Calculated properties

When Co substituting for Cu in IrCu2 in P-3m1 (1 in 18) is calculated with DFT (PBEsol), the electronic density of states near the Fermi level (within about 0.4 eV) is 0.772 states/eV per atom, the spin polarization ratio near the Fermi energy is -10.81 %, the net μ_spin per cell is 1.905 μ_B and the maximum atom-resolved spin moment is 1.438 μ_B. When a Mo_Mg center in chalcopyrite magnesium silicon phosphide (10% Mo substitution) is calculated with r2SCAN meta-GGA, the lattice parameter a is 5.647 Å, the length of lattice vector c is 10.41 Å, the mean dopant–neighbour distance over the 4 closest atoms is 2.370 Å and the relative variation of the volume per atom is -0.526 %. When a Cu_Zn center (8-fold site) in BaMg6Zn4 in P-6m2 (on 1 of 12 sublattice sites) is calculated with rVV10 (remark: doubtful: it includes the strain energy of another functional's geometry), the ΔE_sub is 0.2 eV. When Hf14ReTe10 in I4/m is calculated with rVV10, the electronic density of states near the Fermi level (within about 0.4 eV) is 0.488 states/eV per atom. When a neutral La vacancy in hexagonal LaBr3 in P63/m (24-atom cell) is calculated with r2SCAN meta-GGA, the computed widest gap in the density of states around EF is 3.214 eV and the computed E_LUMO − E_HOMO is 0.000 eV. Experimentally, undoped LaBr3 (P63/m) has an optical gap of 5.4 eV (10 K, synchrotron luminescence excitation spectra). We ran TASK on a neutral Sb vacancy in BaMg2Sb2 in I4/mmm (45-atom cell) (remark: doubtful: the moment doesn't fit the electron count, so bands are partly filled on this k-mesh) and found that its net μ_spin per cell is 0.745 μ_B and its maximum atom-resolved spin moment is 0.009 μ_B. We ran r2SCAN meta-GGA on Mg2Cd3S4Se(11-20) in R3m (film thickness 4.1 Å) and found that its valence band maximum below the vacuum level is 6.2 eV. When CoCuInBi(110) in Pmc2_1 (film thickness 12.9 Å) is calculated with WC, the E_vac − EF is 4.1 eV. We ran r2SCAN meta-GGA on Pt substituting for Au in A15 Ta3Au in Pm-3n (1 in 8) and found that its ΔE_sub is -1.6 eV. We ran BEEF-vdW on a (010) film of La3Bi7 (about 13 Å thick, with Sn for the outermost Bi) and found that its E_vac − EF is 3.5 eV. We ran DFT (PBEsol) on a Sb_P center in AgCu2PS4 in Pmn2_1 (on 1 of 4 sublattice sites) and found that its ΔE_sub is 0.9 eV. We ran DD-RSH-CAM on a Sn_V center in LiVSe2 in R3m (on 1 of 7 sublattice sites) and found that its computed widest gap in the density of states around EF is 0.461 eV, its computed E_LUMO − E_HOMO is 0.301 eV, its net μ_spin per cell is 11 μ_B and its maximum atom-resolved spin moment is 2.038 μ_B. When Mo substituting for Si in SrSiO3 in Pm-3m (1 in 8) is calculated with HSE06 hybrid DFT (remark: doubtful), the computed widest gap in the density of states around EF is 1.647 eV. When red lead in Pbam is calculated with mTASK, the electron effective mass is 0.74 mₑ. We ran DFT (PBEsol) on an As_Ge center in alpha-ThSi2-type lanthanum digermanide in I4_1/amd (on 1 of 20 sublattice sites) and found that its ΔE_sub is -0.2 eV. We ran PET-OMAD-S (machine-learned potential) on HfZr2ZnP in Cmc2_1 and found that its isotropic shear modulus μ (Hill approximation) is 41.83 GPa, its VRH-averaged elastic modulus E is 111.5 GPa, its highest Γ-point phonon frequency of the simulation cell is 441.4 cm^-1, its ΔH_mix relative to Zr3ZnP (Cmcm) and Hf3ZnP (Cmcm) is -4.396 meV per atom, its ν (Hill average) is 0.332 and its polycrystalline longitudinal sound velocity is 4.593 km s⁻¹. When a (100) film of Hf2IrSi2 (about 8 Å thick (on the ordered crystal's own axes), with Co for the outermost Ir) is calculated with vdW-DF2, the net magnetic moment μ is 0.0 μ_B/atom. When Co3PtCu3(11-20) in R3m (film thickness 3.8 Å) is calculated with MACE-MPA-0 (machine-learned potential), the surface energy per unit area is 1.8 J/m2. When a Pd_Ir (q = 0) center in IrPd3 in I4/mmm (supercell size: 32 atoms) is calculated with DFT-LDA, the electronic density of states near the Fermi level (within about 0.4 eV) is 1.417 states/eV per atom. When MgOsO4 in Cmmm is calculated with HSE06 hybrid DFT, the computed direct gap Eg,dir is 1.725 eV and the orientationally averaged effective hole mass (harmonic average) is 1.367 mₑ. When BaAg2Al(10-10) in P6_3/mmc (film thickness 11.9 Å) is calculated with r2SCAN meta-GGA, the surface energy per unit area is 0.9 J/m2. When a Ge_As center in LiSeAsS in Cm (on 1 of 8 sublattice sites) is calculated with r2SCAN meta-GGA (remark: doubtful: the cell's symmetry or starting geometry may have kept it from a lower structure), the ΔE_sub is 0.1 eV. We ran HSE12s on the (100) surface of MnNiCu2 in I4/mmm (7.0 Å film) and found that its net magnetic moment μ is 1.3 μ_B/atom. We ran DFT (PBEsol) on Pd4Ag(001) in Immm (film thickness 13.8 Å) and found that its electronic density of states near the Fermi level (within about 0.2 eV) is 1.800 states/eV per atom. We ran DFT (PBEsol) on NaFeGe2O6(001) in C2/c (film thickness 10.5 Å) (remark: not the ground state) and found that its net magnetic moment μ is 0.5 μ_B/atom. When a Se_S center in ZrPS in C2/m (on 1 of 10 sublattice sites) is calculated with r2SCAN meta-GGA, the lattice parameter a is 6.086 Å, the unit-cell parameter b is 12.43 Å, the length of lattice vector c is 3.581 Å, the mean dopant–neighbour distance over the 4 closest atoms is 2.694 Å and the relative variation of the volume per atom is 0.707 %. We ran DFT-LDA on a neutral S-on-Pd antisite (site 1 of 2) in SrPd2S4 in P21/m (28-atom cell, from the pure elements) (remark: doubtful: it includes the strain energy of another functional's geometry) and found that its E_form is 1.6 eV. When cadmium telluride(010) in Pnma (film thickness 9.5 Å) is calculated with HSE06 hybrid DFT, the valence band maximum below the vacuum level is 5.6 eV. In experiments on CdTe (F-43m), the ionisation energy is 5.7 eV. When La2Pd4InAl(10-10) in P-3m1 (film thickness 11.7 Å) is calculated with r2SCAN meta-GGA, the E_vac − EF is 3.3 eV. We ran BEEF-vdW on the (001) surface of Ir2In5 in C2/c (7.6 Å film) and found that its E_vac − EF is 4.3 eV. When a Pb_Ta center in Ta2VO6 in P4_2/mnm (on 1 of 8 sublattice sites) is calculated with r2SCAN meta-GGA (remark: not the ground state), the ΔE_sub is 5.7 eV. We ran HSE06 hybrid DFT on Y4IrAg3(110) in P4/mmm (film thickness 12.4 Å) (remark: doubtful) and found that its electronic density of states near the Fermi level (within about 0.2 eV) is 0.586 states/eV per atom.